compound  space group  case  functional  remark  result  observed
MgYNO  Pmc21  on the lattice of MgLaNO  SCAN  -  calculated lowest direct bandgap 2.164 eV  -
wurtzite BP  P63mc  -3% biaxial strain in the (0001) plane, other dimensions held  TASK  -  calculated lowest direct bandgap 2.760 eV  BP (F-43m): smallest direct gap = 4.25 eV (film, photo- and electroreflectance)
ScHfNi2  Cmmm  -  GGA-PBEsol  -  average volume per atom 15 A^3/atom  -
C2NZr3  No. 164  -  r²SCAN  -  average volume per atom 13 A^3/atom  -
Rb4SSe  No. 123  -  PET-OMat-S (machine-learned potential)  -  formation enthalpy -1.0 eV atom⁻¹  -
C4Si2Ti5W  No. 156  -  SCAN  -  calculated VBM–CBM gap 0.0 eV  -
MgScV2N  P4/mmm  -  r²SCAN  -  density 4.322 g/cm³; average nearest-neighbor distance 2.207 Å; lattice constant a 3.983 Å; c-axis length 4.485 Å; mean bond length between the V site and its 2 nearest neighbours 1.991 Å  -
NiPtSe4  No. 10  -  M06-SX  -  calculated VBM–CBM gap 0.0 eV  -
LiNaO4SiSr  No. 82  -  MACE-MPA-0 (machine-learned potential)  -  aggregate shear-wave velocity VS 3.480 km s⁻¹; Debye characteristic temperature from elastic data 497.8 K  -
AlMoW  No. 42  at the lattice parameters of TiWAl  r²SCAN  -  electrical resistivity at 300 K 53 μΩ·cm  -
ClCsO6Ti  No. 149  (0001)-plane biaxial strain: +1.2%  r²SCAN  without LO-TO splitting  maximum zone-center phonon frequency (no LO-TO splitting) 751 cm⁻¹  -
MgTe6Zn5  No. 156  -  PET-OMat-S (machine-learned potential)  -  shear modulus (VRH average) 18.53 GPa; Hill Young's modulus EH 48.21 GPa; elastic modulus C11 66.50 GPa; elastic modulus C12 31.11 GPa; elastic modulus C13 21.25 GPa; elastic modulus C33 82.82 GPa  -
Sr2PdPtPb6  Amm2  on the lattice of Sr2PdPtSn6  r²SCAN+SOC  -  DOS near EF (about ±0.2 eV) 0.307 states/eV per atom  -
BeSiP2  Pna21  -  HISS  -  calculated lowest direct bandgap 2.403 eV; directional harmonic mean hole mass ⟨1/mh*⟩⁻¹ 0.370 m₀; shear modulus (VRH average) 80.43 GPa; Hill Young's modulus EH 192.4 GPa; Hill-averaged Poisson ratio 0.196; longitudinal sound velocity vl (polycrystalline) 9.232 km s⁻¹  -
BaMg2Pb3S6  C2/m  -  r²SCAN  -  density 5.589 g/cm³; average nearest-neighbor distance 2.757 Å; lattice constant a 7.196 Å; cell parameter along the b axis 12.20 Å; c-axis length 7.164 Å; angle between the a and c axes of the conventional cell 109.1 °  -
NaTe  P63/mmc  -  r²SCAN+D4  -  DOS near EF (about ±0.4 eV) 0.413 states/eV per atom  -